Calculated properties

1. trigonal Ti3Si5C8 (P3m1, trigonal): HSE06 calculated lowest direct band-gap energy E_dir 1.388 eV
2. K3Sc3Se2STe3 (Cm), +0.8% uniaxial strain along [100]: LDA calculated lowest direct band-gap energy E_dir 1.261 eV
3. chalcopyrite MgSnP2, +1.2% uniaxial strain along [110]: DD-RSH-CAM calculated lowest direct band-gap energy E_dir 2.079 eV
4. rhombohedral AuLiF6 (R-3, rhombohedral), on the lattice of AuAgF6: HSE06 calculated lowest direct band-gap energy E_dir 4.121 eV
5. tetragonal Zn5Se2Te3 (I-4m2, tetragonal): HSE06 calculated lowest direct band-gap energy E_dir 2.013 eV
6. tetragonal MgCdZn2O4 (I-4m2, tetragonal): PBEsol+D3(BJ) calculated lowest direct band-gap energy E_dir 2.037 eV
7. tetragonal Na2HgS2 (I4/mmm, tetragonal), on the lattice of Na2HgSe2: DD-RSH-CAM calculated lowest direct band-gap energy E_dir 3.897 eV
8. orthorhombic GaAl2BP4 (Pmm2, orthorhombic), at 3 GPa: MS0 calculated lowest direct band-gap energy E_dir 1.533 eV
9. chalcopyrite ZnSiP2, -3% uniaxial strain along [110], other dimensions held: HSE12s calculated lowest direct band-gap energy E_dir 1.897 eV, strain energy per atom 10.02 meV per atom, axial stress under uniaxial loading (tensile positive) -5.742 GPa [measured: unstrained ZnSiP2 (chalcopyrite, I-42d): smallest direct gap 2.96 eV (298 K, at Gamma)]
10. Li4CuNBrCl (Imm2): DSH calculated lowest direct band-gap energy E_dir 3.872 eV
11. NaBC (P-6m2): HSE03 calculated lowest direct band-gap energy E_dir 1.672 eV
12. rhombohedral Sr3VAsO8 (R3m, rhombohedral): HISS calculated lowest direct band-gap energy E_dir 6.680 eV
13. orthorhombic Mg2C3 (Pnnm, orthorhombic), +6.75% shear strain between [001] and [010]: HSE06 calculated lowest direct band-gap energy E_dir 3.531 eV
14. triclinic SeS2 (P1, triclinic): HSE06+D3 calculated lowest direct band-gap energy E_dir 3.266 eV
15. B3NP2 (Imm2), +3% uniaxial strain along [010], other dimensions held: M11-L calculated lowest direct band-gap energy E_dir 1.437 eV
16. SnO2 (Cc): DD-RSH-CAM calculated lowest direct band-gap energy E_dir 6.384 eV [measured: SnO2 (rutile, P42/mnm): band gap 3.8 eV (powder, UV-vis-NIR diffuse reflectance)]
17. rhombohedral Sn2ZrSe6 (R-3, rhombohedral), -3.6% biaxial strain in the (0001) plane: HSE06+D3(BJ) calculated lowest direct band-gap energy E_dir 1.300 eV, strain energy per atom 27.44 meV per atom, average in-plane stress (tensile positive) -5.232 GPa
18. PbTiO3 (P21/m), +1.5% biaxial strain in the (100) plane: HSE06 calculated lowest direct band-gap energy E_dir 4.220 eV, strain energy per atom 1.955 meV per atom, average in-plane stress (tensile positive) 1.375 GPa
19. trigonal Mg2CdZn3O6 (P3m1, trigonal): PBEsol calculated lowest direct band-gap energy E_dir 1.318 eV
20. tetragonal Ba2ZrGeO6 (P4/mmm, tetragonal): evGW@r²SCAN calculated lowest direct band-gap energy E_dir 4.314 eV
21. tetragonal In4AlSb5 (I-4, tetragonal): GW (G0W0 from HSE06) calculated lowest direct band-gap energy E_dir 0.802 eV
22. monoclinic La2AlSbTe6 (Cm, monoclinic): LDA calculated lowest direct band-gap energy E_dir 0.626 eV
23. HgI2 (Cmc21), at 0.5 GPa: DD-PBE0 calculated lowest direct band-gap energy E_dir 3.560 eV [measured: HgI2 (tetragonal (red), P42/nmc) at ambient pressure: band gap 2.1 eV (single crystal)]
24. trigonal BeZn3S3Te (P3m1, trigonal): GW (G0W0 from HSE06) calculated lowest direct band-gap energy E_dir 1.877 eV
25. orthorhombic Zn3STe2 (Cmc21, orthorhombic): HSE06 calculated lowest direct band-gap energy E_dir 2.546 eV
26. cubic Ba4Te3S (Pm-3m, cubic): HSE06 calculated lowest direct band-gap energy E_dir 2.447 eV
27. CdZn7S5Se3 (P3m1): HSE06 calculated lowest direct band-gap energy E_dir 2.416 eV
28. MgZn2O3 (P3m1): r²SCAN calculated lowest direct band-gap energy E_dir 1.760 eV [measured: MgZn2O3 (alloy, P63mc): band gap 3.99 eV (film, optical transmission)]
29. trigonal HgSe (P3221, trigonal): LDA calculated lowest direct band-gap energy E_dir 0.564 eV [measured: HgSe (F-43m): band gap 0.0 eV (zero-gap material)]
30. monoclinic BaZrP2O8 (C2/m, monoclinic), on the lattice of BaGeP2O8: mBJ calculated lowest direct band-gap energy E_dir 5.653 eV
31. monoclinic BiSbSTeSe (Cm, monoclinic): B1WC calculated lowest direct band-gap energy E_dir 0.707 eV
32. monoclinic AlSbSe3 (C2/m, monoclinic), on the lattice of AlAsSe3: PBEsol+D3 calculated lowest direct band-gap energy E_dir 0.909 eV